First-principles data

crystal; space group; case; method; volume [Å^3/atom]; observed
AlGa2P2As; P3m1; [1-100] axis strained uniaxially by +1%; MACE-MPA-0 (machine-learned potential); 21.8; -
tellurium dioxide (TeO2); P4_2/mnm; -; DFT (r2SCAN); 14.4; volume = 14.50 Å³/atom (diffraction)
Al4CuCo; P4/mmm; -; DFT (PBE); 15.6; -
In3Sb3SeTe8; Cm; -1.6% biaxial strain in the (001) plane; PBE+D3(BJ); 29.9; -
Cu3Au-type Rh3Hf; -; at p = 8 GPa; DFT (PBE); 14.8; Rh3Hf (Pm-3m) at ambient pressure: volume = 14.96 Å³/atom (diffraction)
TaWSi4; C2/m; +1.5% uniaxial strain along [100]; DFT (PBE); 14.3; -
Ni4FeLa; P-6m2; under biaxial strain of +0.75% in the (0001) plane; DFT (PBEsol); 14.1; -
TaNbP2; P-6m2; +1.5% biaxial strain in the (0001) plane; DFT (PBEsol); 15.8; -